Simulation summary

rutile-type calcium bromide (-1% [110] uniaxial strain) was studied in GGA-PBEsol, where its V/N equals 32.6 A^3/atom. In the lab, unstrained CaBr2 (Pnnm) shows a volume of 32.74 Å³/atom (diffraction). Ta3V (P2/m) (-1.6% biaxial strain in the (001) plane) was studied in PET-OMAD-S (machine-learned potential), where its V/N equals 16.5 A^3/atom. Within rVV10, tetragonal Co2NiIn (I4/mmm) (+2.4% biaxial strain parallel to (001)) is found to have a V/N of 13.5 A^3/atom. Within MACE-MPA-0 (machine-learned potential), CuPt-ordered Ga2PAs is found to have a V/N of 22.2 A^3/atom. Within GGA-PBE, rhombohedral ZnHfO3 (R3c) is found to have a V/N of 11.9 A^3/atom. orthorhombic CoNiB (Ima2) was studied in GGA-PBEsol, where its V/N equals 8.4 A^3/atom. Cd2SSe (P3m1) was studied in GGA-PBEsol, where its V/N equals 26.5 A^3/atom. hexagonal HfTiB4 (P6/mmm) (+1.2% [0001] uniaxial strain) was studied in GGA-PBEsol, where its V/N equals 9.1 A^3/atom. Within r²SCAN, Nb2MoN3 (P-6m2) (-1.5% uniaxial strain along [1-100]) is found to have a V/N of 10.4 A^3/atom. Within PET-MAD-S 1.6+D3(BJ) (machine-learned potential), hexagonal Al2SeS (P-6m2) is found to have a V/N of 23.3 A^3/atom. Mn2CoNiSb2 (R3m) (at 6 GPa) was studied in GGA-PBEsol, where its V/N equals 15.4 A^3/atom. Within GGA-PBEsol, orthorhombic PbSnTe2 (Pmma) (-0.5% biaxial strain parallel to (001)) is found to have a V/N of 32.5 A^3/atom. tetragonal TiFeCoPt (P4mm) (+1% [110] uniaxial strain) was studied in GGA-PBE, where its V/N equals 13.7 A^3/atom. Within GGA-PBE, antifluorite potassium oxide is found to have a V/N of 22.6 A^3/atom. Measurements on it find a volume of 22.22 Å³/atom (diffraction). orthorhombic Si5Ge2CSn2 (Imm2) (under 1.5 GPa pressure) was studied in GGA-PBEsol, where its V/N equals 20.4 A^3/atom. monoclinic TaMo5 (P2/m) (-1.5% [010] uniaxial strain) was studied in EAM (force field), where its V/N equals 15.9 A^3/atom. Within DFT-LDA, tetragonal indium monotelluride (I4/mcm) is found to have a V/N of 30.1 A^3/atom. As measured, InTe (Fm-3m) has a volume of 29.22 Å³/atom (diffraction). Within GGA-PBEsol, orthorhombic CoPdPAs (Pmm2) is found to have a V/N of 14.2 A^3/atom. Within GGA-PBEsol, orthorhombic HfMoSi (Pnma) (+4.5% biaxial strain parallel to (001)) is found to have a V/N of 17.2 A^3/atom. W2MoSi6 (I4/mmm) was studied in MACE-MPA-0 (machine-learned potential), where its V/N equals 13.5 A^3/atom. Within GGA-PBEsol, tetragonal Li2AlInTe4 (I-4) is found to have a V/N of 31.0 A^3/atom. Within GGA-PBE, WP (P-6m2) (-1% uniaxial strain along [11-20]) is found to have a V/N of 14.6 A^3/atom. Experiment gives unstrained WP (Pnma) a volume of 14.39 Å³/atom (diffraction). ZrSn3S8 (R-3m) (-1% uniaxial strain along [0001]) was studied in GGA-PBE, where its V/N equals 24.3 A^3/atom. Within PBE+D3(BJ), alpha-tin is found to have a V/N of 35.9 A^3/atom. Measurements on Sn (Fd-3m) find a volume of 34.19 Å³/atom (diffraction).